First-principles data

When Cu10PtCo (space group C2/m, No. 12) (pressurized to 1.5 GPa) is calculated with r2SCAN, the magnetic moment is 0.15 Bohr magnetons per atom.
When FrFeF6 (space group R-3m) is calculated with HSE03, the magnetic moment is 0.38 Bohr magnetons per atom.
We ran HSE06 on FeAgSb (space group P4/nmm, No. 129) and found that its magnetic moment is 0.95 Bohr magnetons per atom.
When Li2CuNi5 (space group I4/mmm) is calculated with r2SCAN, the magnetic moment is 0.33 Bohr magnetons per atom.
We ran HSE12 on AgRh (space group Pm-3m, No. 221) and found that its magnetic moment is 0.61 Bohr magnetons per atom.
When Cu3Rh2 (space group I4/mmm, No. 139) is calculated with HISS (remark: doubtful), the magnetic moment is 0.53 Bohr magnetons per atom.
When ZnVSe2 (space group P-4m2, No. 115) is calculated with vdW-DF-C09, the magnetic moment is 0.00 Bohr magnetons per atom.
When V2MgTe4 (space group C2/m, No. 12) is calculated with vdW-DF2, the magnetic moment is 0.57 Bohr magnetons per atom.
When NiIrBa2O6 (space group Fm-3m, No. 225) (+3% equibiaxial strain in (001), other strain components zero) is calculated with HSE06 (remark: doubtful: two programs disagree under PBEsol), the magnetic moment is 0.50 Bohr magnetons per atom.
When brannerite-type V2MnO6 is calculated with r2SCAN50, the magnetic moment is 0.56 Bohr magnetons per atom.
When CuFr2Cl5 (space group P4/mmm, No. 123) is calculated with AM05, the magnetic moment is 0.07 Bohr magnetons per atom.
When Sn3Mn4Y2Si (space group Amm2, No. 38) is calculated with r2SCAN (remark: not the ground state), the magnetic moment is 1.53 Bohr magnetons per atom.
We ran r2SCAN on Au3Ti (space group Pm-3m, No. 221) and found that its magnetic moment is 0.49 Bohr magnetons per atom.
When ilmenite TiNiO3 (space group R-3, No. 148) (+1.5% uniaxial strain parallel to [1-100]) is calculated with r2SCAN (remark: not the ground state), the magnetic moment is 0.40 Bohr magnetons per atom. When unstrained TiNiO3 (R-3) is measured, the saturation moment per atom is 0.446 μB (in a saturating field, 1.5 K, pulsed-field magnetisation).
When Ni2Co (space group I4/mmm, No. 139) (biaxially strained by +1% in the (001) plane) is calculated with PBEsol, the magnetic moment is 0.99 Bohr magnetons per atom.
We ran PBEsol+SOC on SnCo2Mn (space group Fm-3m, No. 225) (biaxially strained by -3% in the (001) plane) and found that its magnetic moment is 1.25 Bohr magnetons per atom. In experiments on unstrained SnCo2Mn (Fm-3m), the saturation moment per atom is 1.27 μB.